Simulation summary

PET-OMat-S (machine-learned potential) predicts that tetragonal Ru-Al compound RuAl7 [P4/mmm] has an average volume per atom of 15.4 Å^3/atom.
Experimentally, unstrained Cs2MgH4 (Pnma) has a volume of 23.59 Å³/atom (diffraction). DFT-LDA predicts that tetragonal cesium magnesium hydride (Cs2MgH4) [I4/mmm] (uniaxial strain ε = -0.8% along [100]) has an average volume per atom of 17.6 Å^3/atom.
HSE06+D3(BJ) gives VClBr3 [Pmn21] (at 2 GPa) an average volume per atom of 27.5 Å^3/atom.
PET-OMAD-S (machine-learned potential) gives tetragonal Sr-Mg-Li compound Sr2MgLi [P4mm] an average volume per atom of 35.7 Å^3/atom.
r2SCAN meta-GGA gives AgMn2AlO4 [I-42m] (remark: not the ground state) an average volume per atom of 12.9 Å^3/atom.
GFN1-xTB (tight binding) predicts that Cu7Ga [Fm-3m] has an average volume per atom of 14.4 Å^3/atom.
HISS predicts that tetragonal Sc-Hf-Rh compound ScHf2Rh3 [P4/mmm] has an average volume per atom of 17.0 Å^3/atom.
PET-OMat-S (machine-learned potential) gives tetragonal Ga4NAs2P [I-42m] an average volume per atom of 19.4 Å^3/atom.
DFT (PBEsol) predicts that CdPbGeO4 [Pmc21] has an average volume per atom of 13.8 Å^3/atom.
SOGGA11 gives Na2CdSnTe4 [I-4] an average volume per atom of 42.9 Å^3/atom.
r2SCAN meta-GGA gives Au2ZnSiS4 [I-4] an average volume per atom of 20.4 Å^3/atom.
PET-OMat-S (machine-learned potential) predicts that rhombohedral cesium yttrium telluride (CsYTe2) [R3m] has an average volume per atom of 40.2 Å^3/atom.
DFT (PBEsol) predicts that orthorhombic Sr-Ni-Au-Zn compound SrNiAuZn2 [Cmcm] has an average volume per atom of 18.9 Å^3/atom.
Experiment gives unstrained MoO3 (Pnma) a volume of 12.68 Å³/atom (diffraction). rVV10 gives molybdenum(VI) oxide-II [P2_1/m] (uniaxial strain ε = -1.5% along [001]) an average volume per atom of 12.8 Å^3/atom.
As measured, TaN (P-62m) has a volume of 11.34 Å³/atom (diffraction). r2SCAN meta-GGA gives ε-tantalum nitride [P-62m] an average volume per atom of 11.4 Å^3/atom.
DFT (PBEsol) gives rhombohedral Ge4P5N3 [R3] an average volume per atom of 13.9 Å^3/atom.
DFT (PBEsol) gives HfZrRu2Sb2 [P-4m2] (+1.2% uniaxial strain along [110]) an average volume per atom of 20.5 Å^3/atom.
AM05 predicts that Tl2PbI2Cl2 [Cm] has an average volume per atom of 41.2 Å^3/atom.
PET-OMAD-S+D3(BJ) (machine-learned potential) gives rhombohedral potassium sodium indium chloride (KNa2InCl6) [R-3] an average volume per atom of 26.5 Å^3/atom.
Measurements on unstrained Pt3In (Pm-3m) find a volume of 15.86 Å³/atom (diffraction). HSE06 hybrid DFT gives Cu3Au-type Pt3In (uniaxial strain ε = +1.2% along [001]) an average volume per atom of 16.1 Å^3/atom.
LAK predicts that tetragonal ordered Ga0.4Al0.6N [I4/mmm] (under 4 GPa) has an average volume per atom of 8.7 Å^3/atom.
Measurements on Y2S3 (P21/m) find a volume of 23.57 Å³/atom (293 K, diffraction). r2SCAN meta-GGA gives rhombohedral yttrium(III) sulfide [R-3] an average volume per atom of 26.5 Å^3/atom.
HSE06 hybrid DFT predicts that orthorhombic ordered In0.25Al0.75P [Amm2] (under 1.5 GPa) has an average volume per atom of 21.3 Å^3/atom.
PBEsol+D3 predicts that tetragonal ordered Si0.5Ge0.5O2 [I-4] (1:1 superlattice) has an average volume per atom of 13.9 Å^3/atom.